* trigonal Zn2SSe [P3m1]: HSE06 theoretical band gap 2.75 eV
* trigonal In2Ge2O5 [P-3m1]: rev-vdW-DF2 theoretical band gap 0.31 eV
* trigonal GaAl2PAs2 [P3m1]: HSE06 theoretical band gap 2.03 eV
* rock-salt LiH, +2% equibiaxial strain in (001), other strain components zero: PW91 theoretical band gap 3.03 eV
* orthorhombic CdHgH3F [Amm2]: PBE+D3(BJ) theoretical band gap 1.23 eV
* rock-salt LiF: HSE06@PBE theoretical band gap 11.44 eV [experiment: band gap 14.4 eV]
* rhombohedral Ge3Si11 [R3m], [0001] axis strained by +1%, remaining dimensions unchanged: PBE0 theoretical band gap 1.56 eV
* wurtzite BeTe [P63mc], +0.75% biaxial strain in the (0001) plane: PBE theoretical band gap 2.25 eV [experiment: unstrained BeTe (zinc blende, F-43m): band gap 2.8 eV (300 K, indirect, optical reflection)]
* cubic K2SnBr6, +1.6% equibiaxial strain in (001): PBE0@PBE theoretical band gap 2.99 eV
* orthorhombic MgCoAu [Amm2]: PBEsol theoretical band gap 0.00 eV
* GaCl2 [Pnna], +3% biaxial strain in the (001) plane: PBE theoretical band gap 3.74 eV
* LaYAl2O6 [R32]: rSCAN theoretical band gap 5.14 eV
* orthorhombic CrMn5GaGe [Amm2], strained +5.4% in shear between [001] and [010]: LDA (remark: doubtful) theoretical band gap 0.00 eV
* β-Ga2O3 [C2/m], +3% uniaxial strain along [010]: PBE theoretical band gap 2.07 eV [experiment: unstrained Ga2O3 (C2/m): band gap 4.87 eV (single crystal)]
* trigonal CdZnO2 [P3m1]: HSE06 theoretical band gap 1.47 eV
* rhombohedral LiTaO3 [R-3c], -2.25% strain applied along the [1-100] axis: HSE06 theoretical band gap 4.77 eV [experiment: unstrained LiTaO3 (R3c): band gap 4.53 eV (powder, diffuse reflectance)]
* trigonal Al3As2Sb [P3m1], +1.5% equibiaxial strain in (10-10): PBEsol+D3(BJ) theoretical band gap 0.42 eV
* Sn3S2Se4 [P-3m1]: GW (G0W0 from PBE) theoretical band gap 1.19 eV
* orthorhombic VSClBr [Imm2]: rSCAN theoretical band gap 0.00 eV
* trigonal Si3C [P3m1], +1.6% equibiaxial strain in (0001): LDA theoretical band gap 0.00 eV
* trigonal Ba3SrTa2O9 [P-3m1]: HSEsol theoretical band gap 4.97 eV
* monoclinic WSe3 [P21/c]: r2SCAN0 theoretical band gap 0.00 eV
* fluorite-type MgF2: PBEsol theoretical band gap 6.03 eV [experiment: MgF2 (P42/mnm): band gap 12.4 eV (reflectance)]
* trigonal HgZn3S4 [P3m1], +1.5% equibiaxial strain in (0001): GW (G0W0 from PBE) theoretical band gap 1.46 eV